MS1 predicts that CdI2-type HfS2 (uniaxially strained by +0.75% along [11-20]) has a computed direct gap Eg,dir of 2.149 eV. r2SCAN gives trigonal BaSi2 [P-3m1] (at 1 GPa) a volumetric change of -1.806 %. When HgTe (zinc blende, F-43m) is measured, the highest zone-centre phonon is 116 cm⁻¹ (film, 1.5 K, resonant Raman scattering). r2SCAN gives HgTe [P42/mnm] (+1% biaxial strain in the (001) plane) (remark: without LO-TO splitting) a maximum zone-center phonon frequency (no LO-TO splitting) of 133 cm^-1. PBEsol predicts that CsKGeCl6 [F-43m] has a CBM effective mass of 0.54 mₑ. PBEsol+U gives monoclinic MgNb2O6 [C2/m] (remark: doubtful) a hole effective mass (harmonic mean over directions) of 2.566 mₑ. vdW-DF3-opt2 predicts that tetragonal SeZn [P4_2/mnm] has a frequency of the highest optical mode at Γ in the computed cell of 228.6 cm^-1. Experiment gives TeBiBr (P3m1) a smallest direct gap of 0.5 eV (295 K, absorption edge). r2SCAN+D4 gives TeBiBr [P3m1] a computed direct gap Eg,dir of 1.496 eV. r2SCAN+rVV10 predicts that trigonal PtS3Se5Zr3 [P3m1] has an atomic volume of 23.4 Å3/atom. HSE06 predicts that monoclinic Ba2CaSnTe4 [P2/m] has a computed electronic band gap of 1.94 eV. HSE06 gives orthorhombic ordered Hf0.5Zr1.5Ga [Fmm2] (remark: doubtful: it includes the strain energy of another functional's geometry) a formation energy of -0.50 eV/atom. r2SCAN gives monoclinic Al3O6P2Sc3 [C2/m] a mass per unit volume of 3.476 g/cc, an average nearest-neighbor distance of 2.034 Å, a lattice constant a of 10.15 Å, a unit-cell parameter b of 6.449 Å, a lattice constant c of 6.002 Å and a conventional unit-cell parameter β of 114.6 deg. PBEsol gives hexagonal AuGaZn [P-62m] an atomic volume of 16.3 Å3/atom. HSE06 predicts that rhombohedral CdMgS7Zn5 [R3m] has a computed direct gap Eg,dir of 2.904 eV. r2SCAN gives monoclinic ordered Al1.5Ga0.5O3 [Pc] a static k value of 12.8. MS0 gives trigonal HgMg2Te6Zn3 [P3m1] a hole effective mass (harmonic mean over directions) of 0.230 mₑ. PET-OMat-S (machine-learned potential) predicts that cubic Ga2Mg6N [Fm-3m] has an atomic volume of 18.0 Å3/atom.